Crystal & Space group & System & Functional & Remark & Result & measured \\
\hline
Sn2GeSiO8 & Cmm2 & -1.2% biaxial strain in the (010) plane & rigid-ion Morse (force field) & - & total energy per atom referenced to zero strain 5.317 meV/atom; mean biaxial stress (tension positive) -7.031 GPa & - \\
CuBi & P6_3/mmc, no. 194 & - & GGA-PBEsol & - & lowest zone-center optical phonon frequency (negative if imaginary) 71.69 1/cm & - \\
TaNb3Bi4 & Pmm2 & - & PET-MAD-S 1.6 (machine-learned potential) & - & bulk modulus 122 GPa & - \\
MnCo2Fe3 & P-3m1, no. 164 & +2% (10-10) biaxial strain, out-of-plane dimension fixed & GGA-PBEsol & - & mean nearest-neighbour distance 2.429 Å; smallest first-neighbour distance of cobalt 2.429 Å; longest Co–neighbour distance in the first coordination sphere 2.480 Å & - \\
ordered Mg0.5Zn0.5O & R3m, no. 160 & -2.25% biaxial strain parallel to (10-10) & PBEsol+D3(BJ) & - & total energy per atom referenced to zero strain 6.936 meV/atom; mean biaxial stress (tension positive) -4.118 GPa & - \\
α-SnO & P4/nmm, no. 129 & +1.2% biaxial strain parallel to (001) & rev-vdW-DF2 & - & total energy per atom referenced to zero strain 2.337 meV/atom; mean biaxial stress (tension positive) 1.893 GPa & - \\
Ge2As2Te5 & P-3m1, no. 164 & -1.6% biaxial strain parallel to (0001) & HSE06@PBE & - & theoretical minimum direct band gap 0.577 eV & - \\
SnHgCdTe4 & I-4, no. 82 & - & PET-OMat-S (machine-learned potential) & - & shear modulus (VRH average) 11.39 GPa; E_VRH 28.70 GPa; stiffness matrix element C11 30.11 GPa; stiffness matrix element C12 18.32 GPa; stiffness matrix element C13 13.97 GPa; stiffness matrix element C33 27.88 GPa & - \\
Sn5S2Se2Te & Imm2, no. 44 & -1.5% biaxial strain parallel to (010) & GGA-PBEsol & - & total energy per atom referenced to zero strain 5.692 meV/atom; mean biaxial stress (tension positive) -2.433 GPa & - \\
Zn2MgO3 & P3m1, no. 156 & P3m1-type order, 17% pairs of dissimilar atoms & SevenNet-l3i5 (machine-learned potential) & - & cell volume per atom 12 Å³ per atom & - \\
1T-HfSe2 & P-3m1, no. 164 & +1% biaxial strain parallel to (0001) & DFT-LDA & without LO-TO splitting & highest Γ-point phonon frequency 215 1/cm & - \\
MnAuSr2Ge2 & Pnma, no. 62 & - & GGA-PBE & - & a-axis length 7.099 Å; b lattice parameter 4.549 Å; unit-cell edge length c 17.45 Å & - \\
ordered W0.5Mo0.5 & Cmme, no. 67 & +3% biaxial strain parallel to (100) & EAM (force field) & - & total energy per atom referenced to zero strain 45.10 meV/atom; mean biaxial stress (tension positive) 14.59 GPa & - \\
MoS2 & - & sheet, -2.4% biaxial strain in its plane & PET-OMat-S (machine-learned potential) & - & lowest zone-center optical phonon frequency (negative if imaginary) 284.1 1/cm & - \\
ordered Mo0.5W0.5O2 & Pc, no. 7 & - & GGA-PBEsol & - & DOS within ~0.4 eV of E_F 0.374 states/eV per atom & - \\
α-NaOH & Cmcm & +1.5% biaxial strain in the (001) plane & r²SCAN & - & cell volume per atom 11 Å³ per atom & unstrained NaOH (P21/m): volume 10.98 Å³/atom (diffraction) \\
SnZnO2 & P4/nmm, no. 129 & - & PBE0 & doubtful: the step to a band edge, which was taken from another method's bands, may not hold here & theoretical bandgap energy 1.8 eV & - \\
hexagonal BN & - & - & GFN1-xTB (tight binding) & - & theoretical bandgap energy 3.3 eV & band gap 5.97 eV (h-BN, approximate) \\
ZrGe3O8 & C222 & -0.5% biaxial strain in the (001) plane & GGA-PBE & - & m_e* 0.39 m_e & - \\
tetragonal WO3 & P4/nmm, no. 129 & - & LAK & - & theoretical minimum direct band gap 1.123 eV & WO3 (P21/c): smallest direct gap 3.5 eV (direct optical gap, photoelectrochemical) \\
GaAlSc3N5 & Imm2, no. 44 & - & HSE & - & theoretical minimum direct band gap 2.206 eV & - \\
BiSBr & - & 2D sheet, under an in-plane biaxial strain of -1.5% & HSEsol & doubtful: the k-points may have missed a band edge, or a crossing of bands & valence band maximum below the vacuum level 7.2 eV & - \\
Pt2S2SeTe & P3m1, no. 156 & - & DFT-LDA & doubtful & DOS within ~0.4 eV of E_F 0.592 states/eV per atom & - \\
ordered Ga0.5Al0.5As & P3m1, no. 156 & - & DFT-LDA & - & cell volume per atom 22 Å³ per atom & - \\
Ga3AlIn4N7P & Pm, no. 6 & +4.5% biaxial strain parallel to (001) & PET-MAD-S 1.6 (machine-learned potential) & - & cell volume per atom 15 Å³ per atom & - \\
3R-TaS2 & R3m, no. 160 & - & PBE+D3(BJ) & - & ρ 7.247 g/cm³; mean nearest-neighbour distance 2.466 Å; a-axis length 3.300 Å; unit-cell edge length c 17.86 Å; average of the 6 shortest interatomic distances from the Ta site 2.467 Å & a = 3.32, c = 17.9 Å (3R); TaS2 (trigonal): density 7.16 g/cm³ (powder, x-ray diffraction) \\
InPS4 & I-4, no. 82 & ε_[100] = +3%, uniaxial & GGA-PBE & - & cell volume per atom 27 Å³ per atom & unstrained InPS4 (I-4): volume 23.87 Å³/atom (diffraction) \\
Ca2KRbF6 & Fm-3m, no. 225 & - & GGA-PBE & - & m_e* 0.54 m_e & - \\
Bi6Te5Se & P3m1, no. 156 & ε_[1-100] = -1%, uniaxial & PBE+D3(BJ) & - & cell volume per atom 33 Å³ per atom & - \\
ordered Mg0.6Zn0.4O & R-3m, no. 166 & -4.5% biaxial strain parallel to (0001) & DFT-LDA & - & m_e* 0.32 m_e & - \\
SnTiMoTe6 & Cm & - & rev-vdW-DF2 & - & a-axis length 14.69 Å; b lattice parameter 3.734 Å; unit-cell edge length c 9.218 Å; ρ 6.927 g/cm³; mean nearest-neighbour distance 2.780 Å; β (conventional cell) 102.9 degrees & - \\
PbGe3Si2N8 & Pm, no. 6 & - & GGA-PBE & - & a-axis length 7.993 Å; b lattice parameter 3.108 Å; unit-cell edge length c 8.157 Å; ρ 5.509 g/cm³; mean nearest-neighbour distance 1.817 Å; β (conventional cell) 118.0 degrees & - \\